Simulation summary

We ran DFT (PBE) on Ag2NdO4 (I41/a, #88) (remark: 4f moments left out) and found that its largest atomic moment is 0.14 μB, its magnetisation is 0.08 T, its size of the spin polarisation at Fermi level is 24 % and its lead of parallel spins over the best other order is 4 meV per magnetic atom. When As2Mn2Pb (I4/mmm, #139) is calculated with DFT (r2SCAN), the largest atomic moment is 3.86 μB, the magnetisation is 0.00 T, the size of the spin polarisation at Fermi level is 0.0 % and the lead of parallel spins over the best other order is -295.4 meV per magnetic atom. We ran DFT (PBE) on CrF6Nb (I4/mmm, #139) and found that its largest atomic moment is 3.00 μB and its magnetisation is 0.00 T. When As4Cu2Ti3 (R-3m, #166) is calculated with DFT (r2SCAN) (remark: the magnetic order is undecided), the largest atomic moment is 0.22 μB, the magnetisation is 0.03 T, the size of the spin polarisation at Fermi level is 37 % and the lead of parallel spins over the best other order is -0.9 meV per magnetic atom. When NiMn2Cr2Se6 (C2/m) is calculated with DFT (r2SCAN), the largest atomic moment is 4.30 μB, the magnetisation is 0.75 T and the lead of parallel spins over the best other order is -63 meV per magnetic atom. When Sb2SiV4 (I4/mcm, #140) is calculated with DFT (r2SCAN), the largest atomic moment is 1.49 μB, the magnetisation is 0.00 T, the size of the spin polarisation at Fermi level is 0.0 % and the lead of parallel spins over the best other order is -89 meV per magnetic atom. When Cr2MgMoO6 (R3, #146) is calculated with r²SCAN+rVV10 (remark: the magnetic order is undecided), the largest atomic moment is 2.32 μB and the magnetisation is 0.00 T. We ran DFT (r2SCAN) on Cu3GdMg2 (P4/nmm, #129) and found that its largest atomic moment is 7.12 μB, its magnetisation is 0.00 T, its size of the spin polarisation at Fermi level is 0.0 % and its lead of parallel spins over the best other order is -19 meV per magnetic atom. When MnSi4V (P4/mmm, #123) is calculated with DFT (PBE), the largest atomic moment is 0.74 μB, the magnetisation is 0.00 T, the size of the spin polarisation at Fermi level is 0.0 % and the lead of parallel spins over the best other order is -9 meV per magnetic atom. We ran DFT (r2SCAN) on NbReF8 (Cmmm) and found that its largest atomic moment is 1.34 μB, its magnetisation is 0.00 T and its lead of parallel spins over the best other order is -1 meV per magnetic atom. When Fe4MnSi3 (Cmcm, #63) is calculated with DFT (r2SCAN) (remark: the magnetic order is undecided), the largest atomic moment is 3.33 μB, the magnetisation is 0.00 T, the size of the spin polarisation at Fermi level is 0.0 % and the lead of parallel spins over the best other order is -2 meV per magnetic atom. Experimentally, Fe4MnSi3 (alloy, P63/mcm) has a saturation moment per atom of 0.9523 μB (20 K, vibrating-sample magnetometry). When Mn2TlAsTe (P3m1) is calculated with r²SCAN+rVV10, the largest atomic moment is 4.17 μB, the magnetisation is 0.00 T and the lead of parallel spins over the best other order is -270 meV per magnetic atom. We ran r²SCAN+rVV10 on Ba3NSn (P63/mmc, #194) and found that its largest atomic moment is 0.38 μB, its magnetisation is 0.06 T, its size of the spin polarisation at Fermi level is 48 % and its lead of parallel spins over the best other order is 7.3 meV per magnetic atom. When Cr2F11K4Mg (P4/mmm, #123) is calculated with r²SCAN+U (remark: the magnetic order is undecided), the largest atomic moment is 2.87 μB, the magnetisation is 0.31 T and the lead of parallel spins over the best other order is 0.0 meV per magnetic atom. We ran r²SCAN+rVV10 on Cl6HgNiRb2 (C2/m, #12) and found that its largest atomic moment is 1.54 μB, its magnetisation is 0.00 T and its lead of parallel spins over the best other order is -53 meV per magnetic atom. We ran DFT (r2SCAN) on Mn3NOs (Pm-3m, #221) and found that its largest atomic moment is 2.95 μB, its magnetisation is 0.00 T, its size of the spin polarisation at Fermi level is 0.0 % and its lead of parallel spins over the best other order is -212 meV per magnetic atom. We ran r²SCAN+U on CsF5NiOTi (Imma, #74) and found that its largest atomic moment is 1.75 μB, its magnetisation is 0.00 T and its lead of parallel spins over the best other order is -7 meV per magnetic atom. We ran DFT (r2SCAN) on Co2Cs2S4Zn (P42/nnm, #134) and found that its largest atomic moment is 2.29 μB, its magnetisation is 0.00 T and its lead of parallel spins over the best other order is -97 meV per magnetic atom. We ran r²SCAN+rVV10 on AgBi2F12 (P-1, #2) and found that its largest atomic moment is 0.60 μB, its magnetisation is 0.00 T and its lead of parallel spins over the best other order is -2 meV per magnetic atom. We ran r²SCAN+rVV10 on CIY2 (P-3m1, #164) and found that its largest atomic moment is 0.02 μB, its magnetisation is 0.02 T and its size of the spin polarisation at Fermi level is 7 %. When AgMnCl3 (Pm-3m) is calculated with r²SCAN+U+rVV10, the largest atomic moment is 4.36 μB, the magnetisation is 0.00 T and the lead of parallel spins over the best other order is -68 meV per magnetic atom. When Mn2O6RaTh (P4/mmm, #123) is calculated with DFT (r2SCAN), the largest atomic moment is 3.35 μB, the magnetisation is 0.75 T, the size of the spin polarisation at Fermi level is 100 % and the lead of parallel spins over the best other order is 9 meV per magnetic atom. When Mn4FeAl3 (I4/mmm) is calculated with DFT (r2SCAN), the largest atomic moment is 2.98 μB, the magnetisation is 1.52 T, the size of the spin polarisation at Fermi level is 49 % and the lead of parallel spins over the best other order is 11 meV per magnetic atom. We ran r²SCAN+U on Cs4F4NiO (P4/nmm, #129) and found that its largest atomic moment is 1.67 μB, its magnetisation is 0.00 T and its lead of parallel spins over the best other order is -20 meV per magnetic atom. When Na2O6TcW (P21/c, #14) is calculated with r²SCAN+U, the largest atomic moment is 1.13 μB, the magnetisation is 0.00 T, the size of the spin polarisation at Fermi level is 0.0 % and the lead of parallel spins over the best other order is -254 meV per magnetic atom. When BrNiS (Pmmn, #59) is calculated with r²SCAN+rVV10, the largest atomic moment is 0.53 μB, the magnetisation is 0.00 T, the size of the spin polarisation at Fermi level is 0.0 % and the lead of parallel spins over the best other order is -25 meV per magnetic atom. When NiRhSr (Imma, #74) is calculated with DFT (r2SCAN), the largest atomic moment is 0.42 μB, the magnetisation is 0.11 T, the size of the spin polarisation at Fermi level is 42 % and the lead of parallel spins over the best other order is 5 meV per magnetic atom. We ran DFT (r2SCAN) on Ni3TeO6-type FeMn2O6W and found that its largest atomic moment is 4.05 μB, its magnetisation is 0.42 T and its lead of parallel spins over the best other order is -81 meV per magnetic atom. We ran DFT (r2SCAN) on CrH2 (Pnnm) and found that its largest atomic moment is 2.28 μB, its magnetisation is 0.00 T, its size of the spin polarisation at Fermi level is 0.0 % and its lead of parallel spins over the best other order is -74 meV per magnetic atom. When F6IrRbRh (Pmmm, #47) is calculated with DFT (r2SCAN), the largest atomic moment is 2.01 μB, the magnetisation is 0.00 T and the lead of parallel spins over the best other order is -9 meV per magnetic atom. We ran r²SCAN+U on NaBeFeO3 (Cc) and found that its largest atomic moment is 3.72 μB, its magnetisation is 0.00 T and its lead of parallel spins over the best other order is -89 meV per magnetic atom. We ran DFT (r2SCAN) on K2LiFeH6 (Fm-3m) and found that its largest atomic moment is 0.90 μB, its magnetisation is 0.10 T, its size of the spin polarisation at Fermi level is 100 % and its lead of parallel spins over the best other order is 0.0 meV per magnetic atom.